First-principles data

Crystal & Symmetry & Case & expt. & Functional & Remark & Result \\
\hline
Ba3MgNb2O9 & P-3m1 & - & - & r2SCAN+rVV10 & - & computed least direct gap 3.50 eV \\
rock-salt VO & Fm-3m & - & volume 8.74 Å³/atom (diffraction) & rev-vdW-DF2 & - & volume 9.3 Å³/atom \\
AlB2-type CrB$_2$ & - & - & formation enthalpy -130 kJ/mol (298 K) & SCAN & - & energy of formation -0.32 eV/atom \\
Ni$_3$(BO$_3$)$_2$ & Pnnm, #58 & structure optimized with r2SCAN+U & - & HSE06 & on the structure from r²SCAN+U & electronic permittivity 3.61 \\
monoclinic aluminum chloride & C2/m & - & a = 5.914, b = 10.234, c = 6.148 Å (diffraction structure refinement, on the paper's own axes) & HSEsol & - & lattice constant a 5.912 Å; lattice constant b 10.239 Å; lattice constant c 6.592 Å; cell angle β 106.73 degrees \\
CdSiP$_2$ chalcopyrite & - & using the r²SCAN-relaxed structure & smallest direct gap 2.71 eV (300 K, reflectance spectra) & LC-ωPBE & - & computed least direct gap 6.30 eV \\
MnGa$_4$ & Im$\bar{3}$m, #229 & - & - & BLYP & - & energy of formation -0.15 eV/atom \\
CsCl-type CsAu & Pm-3m & - & optical gap 2.6 eV (CsCl type, 298 K) & optB88-vdW & - & computed band gap 1.10 eV \\
orthorhombic Cs$_2$SO$_4$ & - & - & volume 20.13 Å³/atom (diffraction) & PET-OMat (a learned potential that was trained on PBE), at its own relaxed structure and not DFT's & - & volume 21.3 Å³/atom \\
A15 V$_3$Ir & - & - & volume 13.70 Å³/atom (diffraction) & r²SCAN & - & volume 13.4 Å³/atom \\
Mo2S3 & P21/m & - & - & LDA & - & lattice constant a 6.002 Å; lattice constant b 3.140 Å; lattice constant c 8.470 Å; cell angle β 102.47 degrees \\
alpha-FeP$_4$ & - & - & - & r²SCAN & - & energy of formation -0.35 eV/atom \\